compound; space group; case; method; result; experiment
CsBeAs; #12; -; GGA-PBEsol; "G_VRH 13.36 GPa; VRH Young's modulus 34.09 GPa; Voigt-Reuss-Hill Poisson ratio ν_VRH 0.276; polycrystalline longitudinal sound velocity 3.169 km/s; polycrystalline transverse sound velocity 1.764 km/s"; -
NbCrN; #129; -2% strain applied along the [001] axis; HSE; mean atomic volume 11 A^3/atom; unstrained NbCrN (P4/nmm): volume = 11.36 Å³/atom (diffraction)